Calculated properties

ZnAgMg2Ba (space group I4mm, #107), (100) surface, d_slab = 9.1 Å / HISS / work function 3.09 eV
BaTiV2O8 (space group P-3m1) / r2SCAN+D3(BJ) / mean electron effective mass 1.08 m_e
CoNb2Si2 (space group C2/m, #12), (010) surface, d_slab = 5.5 Å / MACE-MPA-0 (machine-learned potential) / surface energy 2.53 J/m2
Mg2PdSn2 (space group I41/amd), (001) surface, 14.7 Å film / vdW-DF2 (remark: doubtful: it includes the strain energy of another functional's geometry) / surface energy 0.27 J/m2
RuMnTa2 (space group P4/mmm, #123), (110) surface, d_slab = 8.7 Å / MACE-MPA-0 (machine-learned potential) / surface energy 2.17 J/m2
PbScIO6 (space group P312, #149), (11-20) surface, d_slab = 10.7 Å / DFT-LDA / ionization energy 7.28 eV
HgAg2GeS3Te (space group Cm, #8) / HISS / calculated smallest direct gap 1.285 eV / hole mass (harmonic mean over directions) 0.725 m_e
MgRbP (space group P4/nmm, #129) / GGA-PBEsol / hole mass (harmonic mean over directions) 0.705 m_e
Hg2Zn2STe3 (space group Cm), (010) surface, 8.7 Å film / GGA-PBEsol / electron affinity 4.14 eV
CdZnGe2As4 (space group I-4) / mBJ / calculated widest gap near the Fermi level 0.802 eV / calculated gap between filled and empty levels 0.802 eV
Ag2MgGeS4 (space group I-4, #82), Sn dopant on a Ge site, site fraction 1/5 / GGA-PBEsol / substitution energy -0.01 eV
CuBaN (space group P42/mmc, #131) / r²SCAN / lattice constant a 3.775 Å / lattice constant c 8.205 Å
PrKS2 (space group R-3m, #166) / rMS-RPBEl / spin polarisation near the Fermi level 100 % / largest spin moment on one atom 1.934 μB
TaGdNaKO5 (space group P4/nmm, #129), (100) surface, d_slab = 5.6 Å / GGA-PBEsol / mean distance to the nearest neighbour 2.079 Å / distance between the film's outermost nuclei 4.555 Å / shortest distance between two atoms 1.838 Å
AlPd8Fe2 (space group C2/m, #12), (001) surface, d_slab = 17.4 Å / GGA-PBEsol / calculated band gap 0.00 eV
Zn3Be2SSe4 (space group Cm, #8), (010) surface, d_slab = 7.6 Å / r²SCAN / surface energy 0.42 J/m2
Eu2PBr (space group R-3m, #166), (10-10) surface, d_slab = 4.9 Å / PET-OMat-S (machine-learned potential) / surface energy 0.60 J/m2
CeNi2Al3 (space group P6/mmm) / r²SCAN / lattice constant a 5.251 Å / lattice constant c 4.022 Å; vs experiment: a = 5.329, c = 4.052 Å (polycrystal, powder X-ray diffraction)
CoNi2Si6 (space group C2/m), As substituting for Si (4-fold site), 1 in 24 / r²SCAN (remark: doubtful: the k-mesh, or the interpolation on it, may be too coarse) / density of states within about 0.4 eV of the Fermi level 0.193 states/eV per atom
Cu4Pt2La3 (space group C2/m, #12) / MACE-MPA-0 (machine-learned potential) (remark: without LO-TO splitting) / highest zone-center phonon frequency 192 cm-1
SnPbMg2Se4 (space group Pmm2, #25) / PBEsol0 / calculated widest gap near the Fermi level 1.737 eV / calculated gap between filled and empty levels 1.737 eV
chalcopyrite GaAgS2 (space group I-42d, #122), Pt dopant on an Ag site, Pt doping level: 25% / mBJ / net spin moment of the cell 1 μB / largest spin moment on one atom 0.582 μB
SrBaSiO4 (space group P21/m, #11), neutral Ba vacancy, 28-atom supercell, referenced to the pure elements / r2SCAN+D4 / formation energy 9.97 eV
SnZnBa (space group P63/mmc, #194), Al dopant on a Zn site, site fraction 1/8 / PET-OMAD-S (machine-learned potential) / substitution energy 0.00 eV
GaAu2Mn (space group Fm-3m, #225), Ge dopant on a Ga site, site fraction 1/8 / PBEsol+DMFT / largest lasting moment of a d shell in the paramagnet 3.828 μB / largest instantaneous moment of a d shell 3.920 μB
AgTlK2H4 (space group Imm2, #44) / GGA-PBEsol / volume 17.7 Å³/atom
Hf2Nb2CN2 (space group Imm2), (010) surface, 11.1 Å film / HSE / calculated band gap 0.00 eV
AlAs (space group P42/mnm), Ge substituting for As, 1 in 16 / HSE / calculated widest gap near the Fermi level 1.698 eV / calculated gap between filled and empty levels 0.000 eV; vs experiment: undoped AlAs (F-43m): band gap = 2.16 eV
Ir4Ti4Zr5 (space group I4/m, #87), (101) surface, d_slab = 7.9 Å / r²SCAN / surface energy 1.89 J/m2
Sn4TaS6Se4 (space group P3m1, #156), N dopant on a S site (site 6 of 6), site fraction 1/18 / HSE06+D3(BJ) / density of states within about 0.4 eV of the Fermi level 0.199 states/eV per atom
InMg2Ba6 (space group Fmmm, #69), (110) surface, d_slab = 11.2 Å / GGA-PBEsol / density of states within about 0.2 eV of the Fermi level 1.136 states/eV per atom
Sc2N (space group P63mc, #186) / r2SCAN+D3(BJ) / volume 15.8 Å³/atom